PbFCl-type CeOCl (P4/nmm): calculated and measured properties

Volume: calculated: PBEsol 18 Å³/atom; MS0 19.1 Å³/atom; PBEsol+U 18.73 Å³/atom; r2SCAN 19.1 Å³/atom; MACE-MPA-0 (machine-learned potential) 18.79 Å³/atom | experiment: 19.08 Å³/atom (diffraction)
Lattice constant c: calculated: PBEsol 6.817 Å | experiment: 6.831 Å (powder X-ray diffraction); 6.854 Å (diffraction)